Q: What does HSE06 give for Cs2AgIrCl6 (P-3m1, No. 164)?
A: The lattice constant a is 7.331 Å, the lattice constant c is 6.820 Å, the density is 4.073 g/cm³ and the mean distance to the nearest neighbour is 2.652 Å.

Q: What does PBEsol give for Ca2SnTe3 (Immm, No. 71)?
A: The lattice constant a is 4.456 Å, the lattice constant b is 6.302 Å, the lattice constant c is 13.44 Å, the density is 5.119 g/cm³ and the mean distance to the nearest neighbour is 3.151 Å.

Q: What does r2SCAN give for TiNi2Si2 (Fmmm, No. 69)?
A: The lattice constant a is 5.074 Å, the lattice constant b is 5.077 Å, the lattice constant c is 9.882 Å, the density is 5.778 g/cm³, the mean distance to the nearest neighbour is 2.347 Å and the mean distance from Ti to its 16 nearest neighbours is 2.916 Å.

Task: estimate the r2SCAN result for CdGaAsS (R3m, No. 160).
Answer: lattice constant a 4.051 Å, lattice constant c 20.23 Å, density 5.012 g/cm³, mean distance to the nearest neighbour 2.419 Å, shortest distance from As to its first shell of neighbours 2.461 Å and longest distance from As to its first shell of neighbours 2.610 Å

Q: What does r2SCAN give for MgZn5O6 (P-3m1) (at 3 GPa)?
A: The lattice constant a is 2.996 Å, the lattice constant c is 14.66 Å, the density is 6.515 g/cm³, the mean distance to the nearest neighbour is 2.114 Å, the shortest distance from Zn to its first shell of neighbours is 2.121 Å and the longest distance from Zn to its first shell of neighbours is 2.130 Å.

Task: estimate the r2SCAN result for SnSiGe2 (P3m1, No. 156) (+3% biaxial strain in the (0001) plane).
Answer: lattice constant a 4.232 Å, lattice constant c 6.764 Å, density 4.624 g/cm³, mean distance to the nearest neighbour 2.531 Å, shortest distance from Si to its first shell of neighbours 2.546 Å and longest distance from Si to its first shell of neighbours 2.619 Å

Task: estimate the r2SCAN result for GaB4As3PSb (P1, No. 1) (-1.6% uniaxial strain along [100]).
Answer: lattice constant a 4.942 Å, lattice constant b 6.105 Å, lattice constant c 6.119 Å, density 5.257 g/cm³, mean distance to the nearest neighbour 2.083 Å and shortest distance from B to its first shell of neighbours 1.982 Å

Q: What does r2SCAN give for YCu4Zn2 (I4/mmm, No. 139)?
A: The lattice constant a is 6.392 Å, the lattice constant c is 4.946 Å, the density is 7.788 g/cm³, the mean distance to the nearest neighbour is 2.494 Å, the shortest distance from Y to its first shell of neighbours is 2.803 Å and the longest distance from Y to its first shell of neighbours is 3.010 Å.

Q: What does r2SCAN give for α-cristobalite SiO2?
A: The lattice constant a is 4.984 Å, the lattice constant c is 6.926 Å, the density is 2.319 g/cm³ and the mean distance to the nearest neighbour is 1.612 Å.
As measured, SiO2 (P41212) has a = 4.979 Å (cristobalite (tetragonal)) and a density of 2.26 g/cm³ (cristobalite, X-ray density, phase in fly ash sintered at 1200 C, X-ray diffraction).

Task: estimate the r2SCAN result for CaAl2O4 (P21/m) (+2.4% uniaxial strain along [100]).
Answer: lattice constant a 5.693 Å, lattice constant b 3.733 Å, lattice constant c 7.058 Å, density 3.574 g/cm³, mean distance to the nearest neighbour 1.958 Å and shortest distance from O to its first shell of neighbours 1.885 Å
In the lab, CaAl2O4 (P21/m) shows a = 5.556, b = 3.763, c = 7.056 Å (on the paper's own axes). In the lab, unstrained CaAl2O4 (orthorhombic) shows a density of 2.98 g/cm³ (single crystal).

Q: What does PBEsol give for LiNaNb2O6 (Pmm2)?
A: The lattice constant a is 3.909 Å, the lattice constant b is 7.833 Å, the lattice constant c is 4.047 Å, the density is 4.178 g/cm³ and the mean distance to the nearest neighbour is 1.974 Å.

Task: estimate the r2SCAN result for TaNb2N3 (Cm, No. 8).
Answer: lattice constant a 7.696 Å, lattice constant b 2.947 Å, lattice constant c 5.862 Å, density 10.44 g/cm³, mean distance to the nearest neighbour 2.220 Å and β of the conventional cell 102.1 °

Q: What does r2SCAN give for RbAsS2 (Cc, No. 9) (-1% biaxial strain in the (010) plane)?
A: The lattice constant a is 12.99 Å, the lattice constant b is 6.635 Å, the lattice constant c is 6.180 Å, the density is 2.932 g/cm³, the mean distance to the nearest neighbour is 2.457 Å and the shortest distance from Rb to its first shell of neighbours is 3.197 Å.

Q: What does r2SCAN give for SnSi7 (P-4m2, No. 115) (+2.4% biaxial strain in the (001) plane)?
A: The lattice constant a is 4.034 Å, the lattice constant c is 10.98 Å, the density is 2.929 g/cm³, the mean distance to the nearest neighbour is 2.420 Å, the shortest distance from Si to its first shell of neighbours is 2.396 Å and the longest distance from Si to its first shell of neighbours is 2.561 Å.

Task: estimate the PBEsol result for In2Te3 (I4_1md, No. 109).
Answer: lattice constant a 8.043 Å, lattice constant c 12.56 Å, density 5.005 g/cm³ and mean distance to the nearest neighbour 2.761 Å
Experiment gives In2Te3 (F-43m) a density of 5.75 g/cm³.

Q: What does r2SCAN give for CaFe2Al3 (P4/mmm, No. 123)?
A: The lattice constant a is 3.107 Å, the lattice constant c is 10.11 Å, the density is 3.961 g/cm³, the mean distance to the nearest neighbour is 2.662 Å, the shortest distance from Ca to its first shell of neighbours is 3.107 Å and the longest distance from Ca to its first shell of neighbours is 3.222 Å.

Q: What does r2SCAN+D3(BJ) give for 4H-SnS2?
A: The lattice constant a is 3.658 Å, the lattice constant c is 11.90 Å, the density is 4.403 g/cm³, the mean distance to the nearest neighbour is 2.568 Å and the mean distance from Sn to its 6 nearest neighbours is 2.569 Å.
In experiments on SnS2 (P63mc), a = 3.647, c = 11.811 Å (4-layer polytype). In experiments on SnS2 (hexagonal, P-3m1), the density is 4.5 g/cm³.

Q: What does r2SCAN give for Mg5Sc3 (I4/mmm)?
A: The lattice constant a is 5.077 Å, the lattice constant c is 14.24 Å, the density is 2.319 g/cm³ and the mean distance to the nearest neighbour is 3.087 Å.

Q: What does r2SCAN give for Pb2C (I-4m2)?
A: The lattice constant a is 3.666 Å, the lattice constant c is 22.31 Å, the density is 9.447 g/cm³ and the mean distance to the nearest neighbour is 2.470 Å.

Task: estimate the PBEsol result for Ba2N2Cl (C2/c).
Answer: lattice constant a 15.38 Å, lattice constant b 4.228 Å, lattice constant c 7.110 Å, density 4.967 g/cm³, mean distance to the nearest neighbour 2.160 Å and β of the conventional cell 102.0 °

Task: estimate the r2SCAN result for ScAl3N4 (P3m1, No. 156) (-3% biaxial strain in the (0001) plane).
Answer: lattice constant a 3.099 Å, lattice constant c 10.49 Å, density 3.462 g/cm³, mean distance to the nearest neighbour 1.898 Å, shortest distance from N to its first shell of neighbours 1.878 Å and longest distance from N to its first shell of neighbours 2.154 Å

Task: estimate the r2SCAN result for Nb2Ni3RhAl6 (I4mm, No. 107) (at 20 GPa).
Answer: lattice constant a 3.968 Å, lattice constant c 18.88 Å, density 7.001 g/cm³, mean distance to the nearest neighbour 2.472 Å, shortest distance from Ni to its first shell of neighbours 2.393 Å and longest distance from Ni to its first shell of neighbours 2.462 Å

Task: estimate the r2SCAN result for CdS (P6_3mc, No. 186) (at 10 GPa).
Answer: lattice constant a 3.987 Å, lattice constant c 45.56 Å, density 5.354 g/cm³, mean distance to the nearest neighbour 2.441 Å and mean distance from the Cd site to its 4 nearest neighbours 2.441 Å
In the lab, CdS (hexagonal, P63mc) at ambient pressure shows a density of 4819 kg/m³ (single crystal, 298 K).

Q: What does r2SCAN give for SnGe7Si4 (P3m1, No. 156)?
A: The lattice constant a is 3.991 Å, the lattice constant c is 19.80 Å, the density is 4.494 g/cm³ and the mean distance to the nearest neighbour is 2.432 Å.

Task: estimate the r2SCAN result for Co2ZnGe (Cmmm, No. 65).
Answer: lattice constant a 4.022 Å, lattice constant b 4.028 Å, lattice constant c 5.668 Å, density 9.253 g/cm³, mean distance to the nearest neighbour 2.436 Å and mean distance from Ge to its 8 nearest neighbours 2.412 Å

Task: estimate the r2SCAN result for RhPtNiAl3 (P3m1, No. 156) (-3% biaxial strain in the (0001) plane).
Answer: lattice constant a 4.077 Å, lattice constant c 5.320 Å, density 9.492 g/cm³, mean distance to the nearest neighbour 2.501 Å, shortest distance from Rh to its first shell of neighbours 2.506 Å and longest distance from Rh to its first shell of neighbours 2.962 Å

Task: estimate the r2SCAN result for Sc2InN3 (Immm, No. 71) (+0.8% biaxial strain in the (010) plane).
Answer: lattice constant a 3.264 Å, lattice constant b 4.540 Å, lattice constant c 9.720 Å, density 5.689 g/cm³, mean distance to the nearest neighbour 2.249 Å and shortest distance from N to its first shell of neighbours 2.239 Å

Task: estimate the r2SCAN result for Mn2RhB2 (Cmmm).
Answer: lattice constant a 2.976 Å, lattice constant b 10.94 Å, lattice constant c 3.075 Å, density 7.775 g/cm³ and mean distance to the nearest neighbour 2.057 Å

Q: What does r2SCAN give for Os2O5 (C2/m, No. 12)?
A: The lattice constant a is 9.439 Å, the lattice constant b is 3.882 Å, the lattice constant c is 6.088 Å, the density is 8.497 g/cm³, the mean distance to the nearest neighbour is 1.893 Å and the β of the conventional cell is 126.2 °.

Task: estimate the r2SCAN result for anticotunnite Li2O (-1.2% biaxial strain in the (001) plane).
Answer: lattice constant a 4.994 Å, lattice constant b 3.053 Å, lattice constant c 5.846 Å, density 2.227 g/cm³, mean distance to the nearest neighbour 1.935 Å and shortest distance from Li to its first shell of neighbours 1.929 Å
When unstrained Li2O (Fm-3m) is measured, the density is 2.013 g/cm³ (given as specific gravity).

Q: What does r2SCAN give for cubic perovskite SrNbO3 (Pm-3m)?
A: The lattice constant a is 4.037 Å, the density is 5.767 g/cm³, the mean distance to the nearest neighbour is 2.186 Å and the mean distance from Sr to its 12 nearest neighbours is 2.855 Å.
Measurements on it find a = 4.023 Å (cubic perovskite).

Q: What does HSE06 give for MgCd3Te4 (P3m1, No. 156)?
A: The lattice constant a is 4.623 Å, the lattice constant c is 15.12 Å, the density is 5.176 g/cm³, the mean distance to the nearest neighbour is 2.827 Å, the shortest distance from Cd to its first shell of neighbours is 2.836 Å and the longest distance from Cd to its first shell of neighbours is 2.847 Å.